compound; symmetry; system; theory; remark; result; measured
zinc-blende GaP; No. 216; -1% (110) biaxial strain; DFT (LDA); -; "direction-averaged hole mass mh (harmonic mean) 0.204 m_e; elastic strain energy 2.436 meV atom⁻¹; mean in-plane stress σ∥ (positive = tensile) -2.002 GPa"; unstrained GaP (F-43m): hole mass = 0.6 m_e (weighted average)
TiPtS2Se2; -; sheet; DFT (PBE); -; valence band maximum below the vacuum level 5.28 eV; -
orthorhombic Cd3PSb; No. 25; -; DFT (PBEsol); -; volume per atom 26.2 Å³ per atom; -
TaTe4; P4/mcc; -; DFT (PBEsol); -; bulk modulus 39 GPa; -
tetragonal TaScO4; No. 115; -; DFT (LDA); doubtful; average electron effective mass 0.62 m_e; -
monoclinic In2Sc3YN6; No. 8; -; MACE-MPA-0 (machine-learned potential); without LO-TO splitting; highest Γ-point phonon frequency 571 cm-1; -
paraelectric NbLiO3; No. 167; -; DFT (LDA); -; formation energy from the elements -2.93 eV atom⁻¹; NbLiO3 (hexagonal, R3c): formation enthalpy = -1365.2 kJ/mol (298 K)
trigonal AlGa5In2N8; No. 156; -0.8% (0001) biaxial strain; GFN1-xTB (tight binding); -; "elastic strain energy 1.027 meV atom⁻¹; mean in-plane stress σ∥ (positive = tensile) -1.505 GPa"; -
PbGeCO; P3m1; -; MACE-MPA-0+D3(BJ) (machine-learned potential); without LO-TO splitting; highest Γ-point phonon frequency 502 cm-1; -
monoclinic Zn2MgO3; No. 8; -; DFT (LDA); -; calculated min. direct gap 1.333 eV; Zn2MgO3 (alloy, P63mc): band gap = 3.99 eV (film, optical transmission)
SiO2; C2/c; -; DFT (r2SCAN); doubtful; direction-averaged hole mass mh (harmonic mean) 2.762 m_e; -
tetragonal Ni3IrSi8; No. 123; -; DFT (PBE); -; volume per atom 13.9 Å³ per atom; -
SnZrSe4; -; 2D slab, in-plane εxx = εyy = +1.6%; DFT (PBEsol); -; electron work function 5.85 eV; -
wurtzite GaSb; No. 186; +3.6% (0001) biaxial strain; DFT (PBEsol); -; volume per atom 30.1 Å³ per atom; -
CaF2-type NiSi2; -; under 16 GPa pressure; rSCAN; without LO-TO splitting; highest Γ-point phonon frequency 386 cm-1; -
GeF4; -; sheet; DFT (PBE); doubtful; direction-averaged hole mass mh (harmonic mean) 6.223 m_e; -
orthorhombic ordered Zr0.25Ti0.75O2; No. 21; -1% uniaxial deformation along [001]; GFN1-xTB (tight binding); doubtful; average electron effective mass 1.24 m_e; -
trigonal SiC; No. 156; -; PET-MAD-S 1.6 (machine-learned potential); -; ΔE (vs. P63mc phase) 1.33 meV atom⁻¹; -
FeCo3Ni; Cm; -0.75% biaxial strain in the (001) plane; DFT (PBEsol); -; volume per atom 10.5 Å³ per atom; -
tetragonal Au3Ni3Mn2; No. 115; -; DFT (PBE); doubtful; "D(E) averaged from about 0.2 eV below to about 0.2 eV above EF 0.377 states/eV per atom; spin polarization ratio near the Fermi energy 6.87 %"; -
Ag6PAs; P-6m2; -; DFT (PBE); -; calculated band gap 0.00 eV; -
rhombohedral Hf5CN4; No. 166; -1.5% uniaxial deformation along [1-100]; DFT (PBE); -; "D(E) averaged from about 0.2 eV below to about 0.2 eV above EF 0.300 states/eV per atom; elastic strain energy 3.197 meV atom⁻¹; uniaxial tensile stress (negative in compression) -5.750 GPa"; -
Ni2Cu3Al5; P4/mmm; -; SevenNet-l3i5 (machine-learned potential); doubtful: it relaxed to a cell whose proportions differ from the given one's by over 8%; C44 39.79 GPa; -
Ca2FeNiO5; Ima2; -; DFT (r2SCAN); -; net spin moment 0.67 μ_B/atom; -